PBEsol run on Sn3Se2Te4 [P-6m2], on the lattice of Mo3Se2Te4 finished: electronic DOS in a window of about ±0.2 eV centered on the Fermi energy = 0.618 states/eV per atom
LDA run on CdPb2S3 [Immm] finished: compression modulus = 71 GPa
r²SCAN run on In3Pu [P4/mmm] (remark: not the ground state) finished: calculated E_gap = 0.00 eV
HSEsol run on Zn3AuPdNi [I4/mmm], +0.75% biaxial strain in the (110) plane finished: electronic DOS in a window of about ±0.4 eV centered on the Fermi energy = 0.239 states/eV per atom
LDA run on Kr [P63/mmc], +2% uniaxial strain along [1-100], other dimensions held finished: conduction-band effective mass = 0.40 m_0; vs observed: unstrained Kr (solid, Fm-3m): electron mass 0.5 m_e (from Wannier series of methyl iodide impurity, impurity absorption spectra)
B1WC run on Sn2BaTe3 [P-3m1] finished: calculated direct band gap = 1.192 eV
PET-OMat-S (machine-learned potential) run on NiAs-type PtBi [P63/mmc] finished: c44 = 27.05 GPa, Poisson's ratio (Voigt–Reuss–Hill average) = 0.370, polycrystalline longitudinal elastic wave velocity v_l = 3.223 km s⁻¹, transverse elastic wave velocity in the polycrystal = 1.463 km s⁻¹, Θ_D (elastic) = 171.2 K; vs observed: Debye temperature 158 K (from the low-temperature heat capacity, on a single crystal)
HSE06 run on CdPb3SeTe3 [Cm], +1% biaxial strain in the (001) plane finished: calculated direct band gap = 1.278 eV
r²SCAN run on Sn4CuAuPd2 [P-31m] finished: calculated E_gap = 0.00 eV
RPA@r2SCAN run on tin selenide (SnSe) [Pm-3m] finished: heat of formation = -0.18 eV per atom; vs observed: SnSe (Pnma): formation enthalpy -21.7 kcal/mol (298 K, hot-zone calorimetry)
BEEF-vdW run on LuNaTe2 [P6_3/mmc] finished: heat of formation = -1.24 eV per atom
r²SCAN run on SnHg3S4 [P-43m], +2% biaxial strain in the (001) plane, other dimensions held finished: calculated E_gap = 0.51 eV